Computed values

Q: What does r2SCAN+U shifted to the HSE06 gap give for Sr2NiF8 (strontium nickel fluoride) (C2/m)?
A: The refractive index for 589 nm light polarised parallel to the b-axis is 1.61, the RI at 589 nm (37° from the c axis) is 1.64 and the index of refraction at 589 nm along a principal axis tilted 18° from a is 1.71.

Q: What does r²SCAN give for the Hf-Fe-Ga compound Hf4Fe2Ga5 (P2/m)?
A: The average on-site plus induced spin moment μs per Fe is 0.83 Bohr magnetons.

Task: estimate the r²SCAN result for Mg2NiSi (magnesium nickel silicide) (P6_3/mmc).
Answer: interband imaginary permittivity ε″ at 0.5 eV 23, interband imaginary permittivity ε″ at 0.75 eV 9.9, interband imaginary permittivity ε″ at 1 eV 8.1, interband imaginary permittivity ε″ at 1.25 eV 7.1, interband imaginary permittivity ε″ at 1.5 eV 17 and interband imaginary permittivity ε″ at 2 eV 17

Q: What does r2SCAN+U give for NiPdO3 (nickel palladium oxide) (R-3)?
A: The largest spin magnetic moment in an atom-centered sphere is 1.65 Bohr magnetons.

Task: estimate the r2SCAN with spin–orbit coupling result for CsHgRhF6 (cesium mercury rhodium fluoride) (P312).
Answer: r2SCAN band gap with spin-orbit coupling 1.89 eV

Task: estimate the r²SCAN result for BaLaNi2Ge4 (barium lanthanum nickel germanide) (Amm2).
Answer: plasma frequency ωp 4.16 eV, root mean square (RMS) electron velocity on the Fermi surface 5.37 ×10⁵ m/s, λ × ρ0 15.8 ×10⁻¹⁶ Ω m², minimum plasma energy ħω_p 2.86 eV, ħω_p (max) 4.97 eV and ρ × λ (best axis) 10.9 ×10⁻¹⁶ Ω m²

Task: estimate the r²SCAN result for LaNi2GaSb (lanthanum nickel gallium antimonide) (P4/nmm).
Answer: distance between the nearest nickel and gallium atoms 2.44 Å, distance between the nearest nickel and antimony atoms 2.52 Å and distance between the nearest lanthanum and gallium atoms 3.27 Å

Task: estimate the r2SCAN+rVV10 result for UIn2I4Cl2 (C2/m).
Answer: 5p orbital population per I atom (occupied states) 5.2, normalized first moment of the occupied I 5p projected density of states about the VBM -2.11 eV, 3p orbital population per Cl atom (occupied states) 5.3 and normalized first moment of the occupied Cl 3p projected density of states about the VBM -3.39 eV

Task: estimate the r2SCAN+rVV10 shifted to the HSE06 gap result for Tl2SrO2 (thallium strontium oxide) (R-3m).
Answer: zero-frequency electronic refractive index 2.52, high-frequency relative permittivity 6.34, refractive index at 589 nm 2.76, long-wavelength birefringence 0.006, birefringence Δn at 589 nm 0.001 and E_onset (direct absorption, α = 1/μm) 2.69 eV

Task: estimate the r²SCAN result for VSi2 (Fddd).
Answer: optical absorption per unit volume of a small spherical particle in water between 400 and 700 nm 8.9 μm²/μm³ and optical absorption per unit volume of a small spherical particle in water between 700 and 1350 nm 2.7 μm²/μm³

Task: estimate the r2SCAN+rVV10 result for Ba5Sb4 (Cmce).
Answer: ∂Eg/∂p -48.4 meV/GPa, calculated V(dE_g/dV) 1.51 eV, calculated dE_g^dir/d ln V 1.00 eV and bulk modulus of elasticity 31.2 GPa

Q: What does r2SCAN+U give for NiLi2Ge3O8 (P4_332)?
A: The V/N is 9.8 Å3/atom.
When NiLi2Ge3O8 (P4332) is measured, the volume is 9.78 Å³/atom (diffraction).